DFT results

Calculations on a slab model of the (10-11) surface of Sr4In2Ga (≈14-Å-thick layer with the outermost Sr substituted by Ca, indices in the ordered crystal's lattice basis) with DFT (PBEsol) yield a mean distance to the nearest neighbour of 3.277 Å, a height between the outermost atoms of 12.32 Å and a distance from a replaced site to the nearest atom of the rest of the film of 3.092 Å.

With DFT-LDA, we obtain for the neutral Ag vacancy (V_Ag) (site 2 of 2) in BaAg2SiSTe3 in P1 (32-site supercell, all Δμ = 0 relative to the elemental phases) (remark: doubtful: it includes the strain energy of another functional's geometry) a formation energy of 0.3 eV.

With HSEsol, we obtain for the (010) surface of WMo2Ge6 in Immm (4.1 Å slab) a calculated band gap of 0.0 eV.

Calculations on a neutral In-on-Sb antisite (In_Sb) (site 2 of 4) in InGa4PSb4 in R3m (cell size N_atoms = 30) with DFT (PBEsol) (remark: doubtful: it relaxed to a cell whose proportions differ from the given one's by over 8%) yield a density of states within about 0.4 eV of the Fermi level of 0.216 states/eV per atom.

With PET-MAD-S 1.6 (machine-learned potential), we obtain for a neutral La vacancy in La2Zn4GaAl3 in P-4m2 (30-atom cell, from the pure elements) a formation energy of 4.1 eV.

With evGW@r2SCAN, we obtain for GaAlInN3 in Cc an onset of strong absorption (10 per μm) of 3.876 eV, a reflectance at 589 nm of 15.55 %, a refractive index at 589 nm of 2.303, an extinction coefficient at 589 nm of 0.000, a refractive index at 193 nm of 2.758 and an extinction coefficient at 193 nm of 0.718.

With r2SCAN meta-GGA, we obtain for SrPt4Ge12 in Im-3 a lattice constant a of 8.682 Å. In the lab, it shows a = 8.66 Å (powder, 295 K, Guinier X-ray diffraction).

With r2SCAN meta-GGA, we obtain for a Sn-for-Al substitution (Sn_Al) in MoPd6Al in P4/mmm (1 of 4 replaced) (remark: doubtful) a net spin moment of the cell of 4.975 μB.

Calculations on the (010) surface of NiYb in Pnma (11.7 Å slab) with DFT (PBEsol) yield a mean distance to the nearest neighbour of 2.547 Å, a distance between the film's outermost nuclei of 9.797 Å and a shortest distance between two atoms of 2.269 Å.

Calculations on Co3In2O8 in C2/m with HSE06 hybrid DFT (remark: doubtful: it includes the strain energy of another functional's geometry) yield a formation energy of -1.3 eV per atom.

With HSE06 hybrid DFT, we obtain for the (100) surface of Ba2ZnBi2 in Cmc21 (4.9 Å slab) a calculated smallest direct gap of 1.395 eV.

Calculations on Ti5Zn4Al in P4/mmm with DFT (PBEsol) yield a density of states within about 0.2 eV of the Fermi level of 1.011 states/eV per atom, a spin polarisation near the Fermi level of -4.53 % and a largest spin moment on one atom of 0.179 μB.

With AM05, we obtain for the (001) surface of Mg2C3 in Pnnm (9.3 Å film) (remark: doubtful: it includes the strain energy of another functional's geometry) a surface energy of 1.1 J/m².

With HSE06 hybrid DFT, we obtain for a neutral Si-on-Ni antisite (Si_Ni) in Mg2Ni3Si Laves phase (cell size N_atoms = 24) a density of states within about 0.4 eV of the Fermi level of 0.314 states/eV per atom.

Calculations on the (001) surface of AuCu2 in I41/amd (17.2 Å slab) with optB86b-vdW (remark: doubtful) yield a density of states within about 0.2 eV of the Fermi level of 0.359 states/eV per atom.

Calculations on YPt4Ge in Pmma with r2SCAN meta-GGA yield a volume of 17 Å³ per atom.

With r2SCAN+SOC, we obtain for the (110) surface of Ag4Zn5Al in P4/mmm (7.9 Å slab) a density of states within about 0.2 eV of the Fermi level of 0.312 states/eV per atom.

With DFT (PBEsol), we obtain for a neutral Ge-on-Al antisite (Ge_Al) in BaAgAlGe2 in I-4m2 (cell size N_atoms = 25) a density of states within about 0.4 eV of the Fermi level of 0.374 states/eV per atom.

Calculations on the (100) surface of RbSr2BiO5 in Immm (6.3 Å slab) with HISS+SOC yield a calculated band gap of 3.3 eV.

Calculations on the neutral Ti vacancy (V_Ti) in TiSi4TaC6 in P3m1 (cell size N_atoms = 48) with r2SCAN meta-GGA yield a mean outward shift of the defect site's first shell of neighbours of 0.081 Å and a largest shift of a host atom of 0.152 Å.

With DFT (PBEsol), we obtain for MgAl2Se4 in I-42m (remark: doubtful) a hole mass (harmonic mean over directions) of 0.872 m_e.

With HSE12s, we obtain for the (110) surface of SrCa3Ge2 in Pmc21 (8.5 Å slab) (remark: doubtful: it includes the strain energy of another functional's geometry) a surface energy of 0.7 J/m².

Calculations on an Ag-for-Ni substitution (Ag_Ni) in Rh3Ni in Pm-3m (1 of 8 replaced) with GAM (remark: doubtful) yield a net spin moment of the cell of 20.88 μB.

With r2SCAN meta-GGA, we obtain for La substituting for Ba in BaPt4Si4 in I4/m (1 in 4) a lattice constant a of 8.445 Å, a lattice constant c of 4.630 Å, a mean distance from the doped site to its 24 nearest neighbours of 3.711 Å and a change in volume per atom of -0.860 %.